At the DFT-r2SCAN level, rhombohedral Ba₃NaO₆Rh [R3̄c] shows a site moments (Rh) of 0.92 μB. According to DFT-r2SCAN, tetragonal Co₂FeGe [P4/mmm] has a site moments (Co) of 1.53 μB and a site moments (Fe) of 3.12 μB. Experiment gives Co2FeGe (Fm-3m) an ordered moment of 2.56 μB (for Fe, 5 K, powder neutron diffraction). According to DFT-r2SCAN, tetragonal As₂PdRuSr [I4̄m2] has a site moments (Ru) of 0.08 μB. According to DFT-r2SCAN, cubic SbSnTi₆ [Pm3̄] has a site moments (Ti) of 0.73 μB, a site moments (Sn) of -0.05 μB and a site moments (Sb) of -0.05 μB. At the DFT-r2SCAN level, SrCuOsO5 [C2/c] shows a site moments (Cu) of -0.12 μB and a site moments (Os) of 0.49 μB. According to r²SCAN+U+rVV10, triclinic Br₈CsNa₂W [P1̄] has a site moments (W) of 0.79 μB. At the DFT-r2SCAN level, rhombohedral Co₉ScTa₂ [R3̄m] shows a site moments (Sc) of -0.32 μB. At the r²SCAN+rVV10 level, triclinic AmH₆O₁₆S₄ [P1̄] shows a site moments (Am) of 6.32 μB. At the DFT-r2SCAN level, hexagonal Cr₂Ir₃Rh₃ [P6̄m2] shows a site moments (Rh) of -0.22 μB and a site moments (Ir) of -0.18 μB. At the DFT-r2SCAN level, tetragonal BiNpO₄ [P4/mmm] shows a site moments (Np) of 1.98 μB and a site moments (O) of -0.06 μB. At the DFT-r2SCAN level, tetragonal CrPt₉Ti₂ [P4/mmm] shows a site moments (Ti) of 0.08 μB and a site moments (Cr) of 3.38 μB. According to r²SCAN+U, tetragonal BaMn₂CmO₅ [P4/mmm] has a site moments (Cm) of 6.50 μB.